DFT results

Compound & Space group & System & experimental value & Functional & Remark & Result \\
\hline
CsPbI3 & I4/mcm & - & CsPbI3 (Pnma): formation enthalpy = -538.9 kJ/mol (solution calorimetry in DMSO) & LDA & doubtful: it includes the strain energy of another functional's geometry & formation energy -1.28 eV per atom \\
ZrV$_{2}$Mo$_{3}$ & Cmmm & - & - & PBEsol & - & volume 15.3 Å³ per atom \\
V4Ir & C2/m & - & - & r2SCAN+rVV10 & - & density of states within about 0.2 eV of the Fermi level 0.645 states/eV per atom \\
scheelite-type YVO$_{4}$ & - & biaxially strained by -3% in the (100) plane & - & rev-vdW-DF2 & - & energy relative to the unstrained cell 14.76 meV/atom; mean in-plane stress, positive in tension -6.644 GPa \\